Computed values

With DFT (r2SCAN), we obtain for wurtzite cadmium telluride (P63mc) a unit-cell parameter a of 4.632 Å, a c of 7.597 Å, a D_calc of 5.647 g/cm3 and a mean nearest-neighbor separation of 2.840 Å. In experiments on CdTe (P63mc), a = 4.57, c = 7.47 Å and the density is 5.9 g/cm³ (wurtzite, 300 K).
With DFT-PBEsol, we obtain for SiGe (I-4m2) (uniaxial strain ε = +2% along [110]) a unit-cell parameter a of 3.954 Å, a c of 16.50 Å, a D_calc of 3.890 g/cm3, a mean nearest-neighbor separation of 2.398 Å, a shortest center-to-vertex distance in the Si coordination polyhedron of 2.378 Å and a longest center-to-vertex distance in the Si coordination polyhedron of 2.407 Å.
Calculations on Al2NP (R3m) (+2.4% (0001) biaxial strain) with DFT-PBEsol yield a unit-cell parameter a of 3.528 Å, a c of 17.24 Å, a D_calc of 2.652 g/cm3, a mean nearest-neighbor separation of 2.042 Å, a shortest center-to-vertex distance in the P coordination polyhedron of 2.269 Å and a longest center-to-vertex distance in the P coordination polyhedron of 2.345 Å.
Calculations on a 2D form of Bi2InSbTe6 with DFT-PBE yield a unit-cell parameter a of 4.366 Å, a unit-cell edge length b of 7.554 Å, a mean nearest-neighbor separation of 3.023 Å, a thickness excluding van der Waals radii of 7.458 Å, a shortest center-to-vertex distance in the Bi coordination polyhedron of 3.022 Å and a longest center-to-vertex distance in the Bi coordination polyhedron of 3.293 Å.
Calculations on Re3O4 (R-3m) (external pressure of 6 GPa) with DFT-PBEsol yield a unit-cell parameter a of 5.134 Å, a c of 18.67 Å, a D_calc of 14.56 g/cm3, a mean nearest-neighbor separation of 2.040 Å, a shortest center-to-vertex distance in the O coordination polyhedron of 1.971 Å and a longest center-to-vertex distance in the O coordination polyhedron of 2.151 Å.
Calculations on delta-molybdenum mononitride (P63mc) (uniaxial strain ε = -1.5% along [0001]) with DFT-PBEsol yield a unit-cell parameter a of 5.706 Å, a c of 5.543 Å, a D_calc of 9.344 g/cm3, a mean nearest-neighbor separation of 2.126 Å, a shortest center-to-vertex distance in the N coordination polyhedron of 2.114 Å and a longest center-to-vertex distance in the N coordination polyhedron of 2.189 Å. Measurements on unstrained MoN (hexagonal, N superlattice, P63mc) find a = 5.725, c = 5.608 Å. Measurements on unstrained MoN (phase not stated) find a density of 9180 kg/m³.
With DFT (LDA), we obtain for SrRuO3 (I4/mcm) a unit-cell parameter a of 5.454 Å, a c of 7.779 Å, a D_calc of 6.795 g/cm3, a mean nearest-neighbor separation of 2.062 Å and a minimum Ru–neighbor distance d_min of 1.945 Å. In experiments on SrRuO3 (orthorhombic perovskite, Pnma), the density is 6518 kg/m³, or 6.518 g/cm³.
Calculations on Ta7WC6Si2 (Cm) (+1.6% uniaxial strain along [001]) with DFT-PBE yield a unit-cell parameter a of 9.779 Å, a unit-cell edge length b of 4.428 Å, a c of 10.52 Å, a D_calc of 12.78 g/cm3, a mean nearest-neighbor separation of 2.161 Å and a shortest center-to-vertex distance in the Si coordination polyhedron of 2.158 Å.
With DFT (r2SCAN), we obtain for Ga2AlPAs2 (Pm) a unit-cell parameter a of 6.858 Å, a unit-cell edge length b of 3.960 Å, a c of 9.698 Å, a D_calc of 4.379 g/cm3, a mean nearest-neighbor separation of 2.402 Å and a ∠(a, c) of the conventional cell of 90.03 °.
Calculations on HfZrVN3 (Imm2) with DFT-PBEsol yield a unit-cell parameter a of 3.117 Å, a unit-cell edge length b of 4.432 Å, a c of 9.312 Å, a D_calc of 9.363 g/cm3, a mean nearest-neighbor separation of 2.169 Å and a shortest center-to-vertex distance in the N coordination polyhedron of 2.154 Å.
Calculations on Sr2SnPbO6 (P4/mmm) (external pressure of 2 GPa) with DFT-PBE yield a unit-cell parameter a of 4.173 Å, a c of 8.359 Å, a D_calc of 6.812 g/cm3, a mean nearest-neighbor separation of 2.231 Å, a shortest center-to-vertex distance in the Sr coordination polyhedron of 2.904 Å and a longest center-to-vertex distance in the Sr coordination polyhedron of 3.003 Å.
Calculations on Gd3Pt4Al2Ge2 (Cmcm) with PBE+U yield a unit-cell parameter a of 11.38 Å, a unit-cell edge length b of 7.312 Å and a c of 10.81 Å.
With DFT (r2SCAN), we obtain for Si5C4Ge (Imm2) a unit-cell parameter a of 3.156 Å, a unit-cell edge length b of 16.43 Å, a c of 4.596 Å, a D_calc of 3.638 g/cm3 and a mean nearest-neighbor separation of 1.943 Å.
Calculations on Lu6AuCd (Pm-3) (external pressure of 4 GPa) with DFT-PBE yield a unit-cell parameter a of 5.788 Å, a D_calc of 11.64 g/cm3, a mean nearest-neighbor separation of 2.963 Å, a shortest center-to-vertex distance in the Lu coordination polyhedron of 2.872 Å, a longest center-to-vertex distance in the Lu coordination polyhedron of 3.544 Å and a ΔV/V of -6.267 %.
With DFT-PBEsol, we obtain for LiNbO2S (Cc) a unit-cell parameter a of 9.527 Å, a unit-cell edge length b of 5.649 Å, a c of 6.137 Å, a D_calc of 4.122 g/cm3, a mean nearest-neighbor separation of 2.000 Å and a ∠(a, c) of the conventional cell of 126.9 °.
Calculations on Pt2Ni2GeSi3 (Pm) (+2% biaxial strain in the (100) plane) with DFT-PBE yield a unit-cell parameter a of 5.358 Å, a unit-cell edge length b of 3.572 Å, a c of 6.062 Å, a D_calc of 9.512 g/cm3, a mean nearest-neighbor separation of 2.367 Å and a shortest center-to-vertex distance in the Pt coordination polyhedron of 2.373 Å.
Calculations on HfTaNb2N4 (C2/m) with DFT-PBE yield a unit-cell parameter a of 10.40 Å, a unit-cell edge length b of 3.143 Å, a c of 5.487 Å, a D_calc of 11.28 g/cm3, a mean nearest-neighbor separation of 2.188 Å and a ∠(a, c) of the conventional cell of 99.30 °.
Calculations on GaAlSb2 (C2/m) with DFT (r2SCAN) yield a unit-cell parameter a of 6.577 Å, a unit-cell edge length b of 5.008 Å, a c of 6.506 Å, a D_calc of 6.093 g/cm3, a mean nearest-neighbor separation of 2.825 Å and a ∠(a, c) of the conventional cell of 120.1 °.
Calculations on W2O3S3 (Cmm2) (uniaxial strain ε = -1% along [010]) with PBE+D3(BJ) yield a unit-cell parameter a of 7.148 Å, a unit-cell edge length b of 8.992 Å, a c of 5.677 Å, a D_calc of 4.659 g/cm3, a mean nearest-neighbor separation of 1.984 Å and a shortest center-to-vertex distance in the W coordination polyhedron of 1.711 Å.
With DFT-PBEsol, we obtain for CoNiCu2 (P3m1) (-1.6% (0001) biaxial strain) a unit-cell parameter a of 2.441 Å, a c of 16.52 Å, a D_calc of 9.534 g/cm3, a mean nearest-neighbor separation of 2.431 Å, a shortest center-to-vertex distance in the Cu coordination polyhedron of 2.441 Å and a longest center-to-vertex distance in the Cu coordination polyhedron of 2.550 Å.
Calculations on B2NP (P-3m1) (external pressure of 3 GPa) with rVV10 yield a unit-cell parameter a of 2.624 Å, a c of 13.92 Å, a D_calc of 2.665 g/cm3, a mean nearest-neighbor separation of 1.659 Å, a shortest center-to-vertex distance in the N coordination polyhedron of 1.515 Å and a longest center-to-vertex distance in the N coordination polyhedron of 1.515 Å.
Calculations on VMoS4 (P21/c) (external pressure of 5 GPa) with DFT-PBE yield a unit-cell parameter a of 5.826 Å, a unit-cell edge length b of 5.834 Å, a c of 5.833 Å, a D_calc of 4.610 g/cm3, a mean nearest-neighbor separation of 2.398 Å and a ⟨d⟩ from the Mo site to its 6 NNs of 2.412 Å.
With DFT (LDA), we obtain for ScAlN2 (R-3m) (-1% (0001) biaxial strain) a unit-cell parameter a of 2.972 Å, a c of 29.46 Å, a D_calc of 4.420 g/cm3, a mean nearest-neighbor separation of 2.093 Å, a shortest center-to-vertex distance in the N coordination polyhedron of 2.047 Å and a longest center-to-vertex distance in the N coordination polyhedron of 2.165 Å.
Calculations on CsNbF6 (R-3) (-1.5% uniaxial strain along [0001]) with DFT-PBEsol (remark: doubtful) yield a unit-cell parameter a of 7.996 Å. As measured, unstrained CsNbF6 (R-3) has a = 7.866, c = 8.162 Å (diffraction structure determination).